DFT results

trigonal W2Mo2Se7Te in P3m1
functional: PBE+D3(BJ)
V/N: 20.3 Å³ per atom

tetragonal Co2GeSi in P4/mmm, at 8 GPa
functional: DFT (PBE)
V/N: 11.3 Å³ per atom

face-centered cubic gold, +1.6% biaxial strain in the (001) plane
functional: DFT (PBEsol)
V/N: 17.0 Å³ per atom
experimental value: unstrained Au (Fm-3m): volume = 16.96 Å³/atom (diffraction)

trigonal W2S3Se in P3m1
functional: MACE-MPA-0+D3(BJ) (machine-learned potential)
V/N: 18.5 Å³ per atom

rhombohedral NiPt in R-3m
functional: DFT-LDA
V/N: 12.7 Å³ per atom

orthorhombic Li2CuAlN2 in Pmn2_1
functional: DFT (PBE)
V/N: 9.6 Å³ per atom

trigonal Ge2C in P3m1
functional: DFT (PBE)
V/N: 15.5 Å³ per atom

orthorhombic B4N3Sb in Pmm2
functional: DFT (PBEsol)
V/N: 8.4 Å³ per atom

rhombohedral InGa2AlO6 in R3, +3% uniaxial strain along [1-100]
functional: MACE-MPA-0 (machine-learned potential)
V/N: 10.5 Å³ per atom

tetragonal bismuth scandate in P4mm, at 16 GPa
functional: DFT (PBEsol)
V/N: 12.4 Å³ per atom
experimental value: BiScO3 (C2) at ambient pressure: volume = 13.73 Å³/atom (diffraction)

MnFeCo6 in P4/mmm
functional: MACE-MPA-0 (machine-learned potential)
V/N: 11.3 Å³ per atom

trigonal HfSiGe2 in P3m1
functional: PET-OMat-S (machine-learned potential)
V/N: 25.0 Å³ per atom

tetragonal PtNiAl2 in P4/mmm
functional: optB88-vdW
V/N: 13.4 Å³ per atom

orthorhombic AlGaAsN in I2_12_12_1
functional: DFT (PBEsol)
V/N: 15.8 Å³ per atom

rhombohedral BTO, -3% uniaxial strain along [0001]
functional: PW91
V/N: 13.2 Å³ per atom
experimental value: unstrained BaTiO3 (R3m): volume = 12.84 Å³/atom (diffraction)

rutile TiO2 in P42/mnm, -3% biaxial strain in the (110) plane
functional: PET-MAD-S 1.6 (machine-learned potential)
V/N: 9.9 Å³ per atom
experimental value: unstrained TiO2 (P42/mnm): volume = 10.39 Å³/atom (diffraction)